{"compound": "YFe2Ge2", "space_group": "I4/mmm", "system": "+1.5% biaxial strain in the (001) plane", "method": "DFT (PBEsol)", "calculated band gap [eV]": 0.00, "experiment": "unstrained YFe2Ge2 (ThCr2Si2 type, I4/mmm): band gap = 0 eV (a metal, no gap)"}
{"compound": "As₄Ga₆InP₃", "space_group": "R3m, rhombohedral", "method": "BEEF-vdW", "calculated band gap [eV]": 0.66}
{"compound": "HfNbS₈Sn₂", "space_group": "C2/m, monoclinic", "method": "DFT-LDA", "calculated band gap [eV]": 0.00}
{"compound": "Be₃Cd₅S₇Te", "space_group": "Cm, monoclinic", "system": "-1% uniaxial strain along [010]", "method": "r2SCAN0", "calculated band gap [eV]": 3.25}
{"compound": "CuLaMg", "space_group": "C2/m, monoclinic", "system": "at 2 GPa", "method": "DFT (PBEsol)", "calculated band gap [eV]": 0.00}
{"compound": "C₁₇Fe₅NiO₁₆", "space_group": "P1̄, triclinic", "method": "HSE06+D3", "calculated band gap [eV]": 2.54}
{"compound": "Mg7Tl", "space_group": "P-6m2", "method": "DFT (r2SCAN)", "calculated band gap [eV]": 0.00}
{"compound": "F₇GaRbSc", "space_group": "Amm2, orthorhombic", "system": "+1.2% uniaxial strain along [001]", "method": "hybrid DFT (HSE06)", "calculated band gap [eV]": 7.11}
{"compound": "Mo4Ag3", "space_group": "Fmmm", "method": "hybrid DFT (HSE06)", "calculated band gap [eV]": 0.00}
{"compound": "Ge₃Si", "space_group": "P4̄m2, tetragonal", "method": "mBEEF", "calculated band gap [eV]": 0.79}
{"compound": "AgNCO", "space_group": "Cmcm", "method": "N12-SX", "calculated band gap [eV]": 2.99, "experiment": "optical gap = 4.0 eV (optical)"}
{"compound": "F₂O", "space_group": "Pnma, orthorhombic", "method": "HSE06+D3(BJ)", "calculated band gap [eV]": 5.34}
{"compound": "Ca₃HfO₇Sn", "space_group": "I4mm, tetragonal", "method": "mBJ", "calculated band gap [eV]": 4.81}
{"compound": "SnTe", "space_group": "Pm-3m", "method": "HSE12", "calculated band gap [eV]": 0.00, "experiment": "SnTe (NaCl type, Fm-3m): band gap = 0.3 eV"}
{"compound": "Hg₃Mg₂Se₅", "space_group": "I4̄m2, tetragonal", "system": "on the lattice of Mg2Hg3S5", "method": "revM06", "calculated band gap [eV]": 2.98}
{"compound": "Cu₂MgN₄W", "space_group": "I4̄2m, tetragonal", "method": "DFT (r2SCAN)", "calculated band gap [eV]": 0.00}
{"compound": "bcc Ag", "method": "SCAN", "calculated band gap [eV]": 0.00, "experiment": "Ag (phase not stated): band gap = 0 eV (a metal, no gap)"}
{"compound": "GaB2P3", "space_group": "Imm2", "method": "hybrid DFT (HSE06)", "calculated band gap [eV]": 1.17}
{"compound": "As₈Ge₅Zr", "space_group": "I4̄, tetragonal", "method": "OFR2", "calculated band gap [eV]": 0.00}
{"compound": "C₇H₇Cl₂CuN₇", "space_group": "P1̄, triclinic", "method": "PBEsol+SOC", "calculated band gap [eV]": 0.38}
{"compound": "Cu₆InSn", "space_group": "P6̄m2, hexagonal", "method": "hybrid DFT (HSE06)", "calculated band gap [eV]": 0.00}
{"compound": "Ba2Sc2O5", "space_group": "Pbam", "system": "at 6 GPa", "method": "DFT-LDA", "calculated band gap [eV]": 2.76}
{"compound": "Nb₁₅Ti", "space_group": "Pm3̄m, cubic", "system": "+2.4% biaxial strain in the (110) plane", "method": "hybrid DFT (HSE06)", "calculated band gap [eV]": 0.00}
{"compound": "BaSr2Mg3O6", "space_group": "C2", "system": "+4.5% shear strain between [100] and [010]", "method": "DFT (PBEsol)", "calculated band gap [eV]": 3.05}